{"formula": "AuInSn", "sg": "F-43m", "xc": "PBEsol", "lowest optical phonon at the zone centre (negative if imaginary) [cm⁻¹]": 118.8}
{"formula": "CoPdNi", "sg": "P3m1, #156", "xc": "PW91", "density of states within about 0.2 eV of the Fermi level [states/eV per atom]": 1.253, "mean Fermi velocity [10⁵ m/s]": 2.942, "spin polarisation near the Fermi level [%]": -72.17, "largest spin moment on one atom [μB]": 1.869}
{"formula": "ThO2", "sg": "I41/amd, #141", "xc": "PBEsol", "remark": "without LO-TO splitting", "top optical phonon [cm⁻¹]": 502, "experiment": "ThO2 (Fm-3m): highest zone-centre phonon = 466 cm⁻¹ (by Raman spectroscopy, on a single crystal)"}
{"formula": "Ta3VS10", "sg": "P4mm, #99", "xc": "PET-OMat-S (machine-learned potential)", "volume [Å³ per atom]": 33.4}
{"formula": "LaNiZn", "sg": "P-62m, #189", "xc": "PBE", "density of states within about 0.2 eV of the Fermi level [states/eV per atom]": 0.724}
{"formula": "ScCo6InN2", "sg": "P4/mmm, #123", "case": "-3% (001) biaxial strain", "xc": "PBEsol", "volume [Å³ per atom]": 10.5}
{"formula": "Ge3Si2", "sg": "R3m", "case": "-1.5% biaxial strain in the (100) plane", "xc": "HSE06", "calculated band gap [eV]": 0.82, "experiment": "Si0.4Ge0.6 (alloy, amorphous): optical gap = 1.53 eV (film, hydrogenated (about 10 at.% H), E04 gap (absorption 10^4 cm-1), photothermal deflection spectroscopy)"}
{"formula": "TaN", "sg": "P63/mmc", "xc": "optB88-vdW", "density of states within about 0.2 eV of the Fermi level [states/eV per atom]": 0.263, "shear modulus (Hill average) [GPa]": 203.7, "Young's modulus (Hill average) [GPa]": 506.5, "elastic constant C11 [GPa]": 527.0, "elastic constant C12 [GPa]": 271.3, "elastic constant C13 [GPa]": 143.3, "experiment": "TaN (hexagonal): Young's modulus = 590 GPa"}